| compound | symmetry | case | method | remark | result | expt. |
|---|---|---|---|---|---|---|
| InAlO3 | R3c, no. 161 | (0001) biaxial strain, ε∥ = +4.5%, ε⊥ = 0 | SevenNet-l3i5 (machine-learned potential) | - | E_strain 58.87 meV/atom; mean in-plane normal stress in the tension-positive convention 17.94 GPa | - |
| Ge3P4 | Fd-3m, no. 227 | - | SevenNet-0 (machine-learned potential) | - | enthalpy of formation 0.1 eV/atom | - |
| WTiO4 | Cmmm, no. 65 | -1% uniaxial deformation along [100] | DFT-PBE | - | calculated energy band gap 0.0 eV | - |
| Ba3In2O6 | I4/mmm, no. 139 | -0.8% equibiaxial strain in (100) | DFT-PBE | - | effective mass of electrons 0.31 m_0 | - |
| Sc2CO | R3m, no. 160 | - | WC | - | calculated energy band gap 1.0 eV | - |
| Fe2Pt2Pd3 | I4/mmm, no. 139 | - | MACE-MPA-0 (machine-learned potential) | - | shear modulus (VRH average) 55.64 GPa; Hill-averaged Young's modulus 150.9 GPa; elastic stiffness coefficient c11 264.2 GPa; elastic stiffness coefficient c12 91.06 GPa; elastic stiffness coefficient c13 165.1 GPa; elastic stiffness coefficient c33 199.3 GPa | - |
| SnTi3Se8 | P-4, no. 81 | - | PET-MAD-S 1.6 (machine-learned potential) | - | shear modulus (VRH average) 9.10 GPa; Hill-averaged Young's modulus 22.22 GPa; elastic stiffness coefficient c11 22.99 GPa; elastic stiffness coefficient c12 1.98 GPa; elastic stiffness coefficient c13 12.59 GPa; elastic stiffness coefficient c33 26.70 GPa | - |
| TiCr3Al2C2 | P3m1, no. 156 | - | PET-OMat-S (machine-learned potential) | - | enthalpy of formation -0.3 eV/atom | - |
| rock salt KCl | Fm-3m, no. 225 | - | PW91 | - | mean atomic volume 32 A^3/atom | volume = 30.94 Å³/atom (diffraction) |
| fluorite-type ScH2 | - | - | DFT-PBEsol | without LO-TO splitting | highest Γ-point phonon frequency 1208 cm^-1 | - |
| HfZrCN | R3m, no. 160 | +2% equibiaxial strain in (0001) | DFT-PBE | - | strain along the (0001) plane normal -1.203 % | - |
| LiLaHfZrO6 | I-4, no. 82 | - | DFT-r2SCAN | - | calculated energy band gap 4.3 eV | - |
| Cd6SeSTe4 | P3, no. 143 | +1.2% uniaxial deformation along [1-100] | DFT-r2SCAN | - | avg. transverse strain εT -0.419 % | - |
| mullite-type Bi2Al4O9 | - | - | DFT-PBE | - | orientationally averaged effective hole mass (harmonic average) 2.169 m_0 | - |
| YCl3 | P63/m, no. 176 | -0.8% uniaxial deformation along [0001] | DFT-r2SCAN | doubtful | orientationally averaged effective hole mass (harmonic average) 1.257 m_0 | - |
| SiSn | Fm-3m | +1.5% biaxial strain in the (001) plane, other dimensions held | DFT-PBE | - | DOS within ~0.2 eV of EF 0.555 states/eV per atom; ⟨vF⟩ 12.47 10⁵ m/s; E_strain 5.841 meV/atom; mean in-plane normal stress in the tension-positive convention 2.575 GPa | - |
| VMo2CrN4 | P-6m2, no. 187 | - | DFT-PBEsol | - | mean atomic volume 9 A^3/atom | - |
| GaTaC2 | P63mc, no. 186 | cell parameters taken from GaVC2 | DFT-r2SCAN | - | calculated direct band gap 1.381 eV | - |
| CaMgS2 | R-3m, no. 166 | - | HSE06@PBE | - | calculated direct band gap 4.881 eV | - |
| Li4NbO4 | I4/m, no. 87 | P = 12 GPa | DFT-PBEsol | - | DOS within ~0.2 eV of EF 0.027 states/eV per atom | - |
| CuGaTi2O6 | R3, no. 146 | - | DFT-PBE | doubtful | orientationally averaged effective hole mass (harmonic average) 5.385 m_0 | - |
| Sc2Y2Al3N7 | Cm, no. 8 | - | PET-OMAD-S (machine-learned potential) | - | enthalpy of formation -1.5 eV/atom | - |
| ordered Co2Hf0.5Zr0.5Si2 | C2/m, no. 12 | +1.5% equibiaxial strain in (100) | DFT-PBE | - | mean atomic volume 14 A^3/atom | - |
| AlB2-type VB2 | P6/mmm, no. 191 | - | DFT-r2SCAN | - | elastic stiffness coefficient c13 123.1 GPa; elastic stiffness coefficient c33 513.1 GPa; elastic stiffness coefficient c44 234.2 GPa; Voigt-Reuss-Hill Poisson ratio ν_VRH 0.163; polycrystalline longitudinal sound velocity 11.11 km s⁻¹; transverse wave speed cT in a polycrystalline solid 7.046 km s⁻¹ | - |